rev-vdW-DF2 run on GeSb2Se4 (No. 160) (remark: doubtful: the gap is so narrow that the bands may be inverted) finished: electron effective mass = 0.15 m0
r2SCAN run on LiNbO2 (No. 194), neutral Nb monovacancy, 32-atom supercell, referenced to the pure elements finished: formation enthalpy = 3.91 eV
r2SCAN run on Sn2SiGeO8 (No. 71) finished: average nearest-neighbor distance around Si (CN = 6) = 1.828 Å
HSE06@PBE run on Ga2TeSe (P3m1), sheet, 1 layer finished: calculated direct gap E_g,dir = 1.926 eV [experimental value: GaTe0.5Se0.5 (alloy, monoclinic, C2/m): band gap 1.8 eV (nanostructure, photoluminescence)]
LAK run on GeBiSbTe4, 2D sheet (remark: doubtful) finished: electron affinity χ = 4.40 eV
LDA run on PdSn4 (No. 68), (001)-oriented surface, d_slab = 9.8 Å finished: workfunction = 4.57 eV
PBEsol run on PtTe (No. 166), (10-11)-oriented surface, d_slab = 6.8 Å (remark: doubtful) finished: electronic DOS in a window of about ±0.2 eV centered on the Fermi energy = 0.466 states/eV per atom
r2SCAN run on hcp Y (No. 194), (10-10)-oriented surface, d_slab = 9.3 Å finished: workfunction = 3.42 eV [experimental value: Y (P63/mmc): work function 3.1 eV (photoelectric measurement)]
rev-vdW-DF2 run on CrSBr (No. 59) finished: calculated E_gap = 0.26 eV [experimental value: band gap 1.5 eV (approximate)]
PBEsol run on InGaAlN3 (No. 4), (100)-oriented surface, d_slab = 9.8 Å finished: electron affinity χ = 4.11 eV
PBE run on Ga3Al3P4As2 (No. 25), Sb-on-As substitution (site 2 of 2), substituted fraction x = 1/4 finished: lattice parameter a = 3.977 Å, b-axis lattice constant = 3.978 Å, unit-cell edge length c = 16.86 Å, avg. dopant–NN distance (4 neighbors) = 2.598 Å, volume change per atom = 2.147 %
PBEsol run on WC-type NbN (P-6m2), (11-20) surface, 5.9 Å film finished: electronic DOS in a window of about ±0.2 eV centered on the Fermi energy = 0.621 states/eV per atom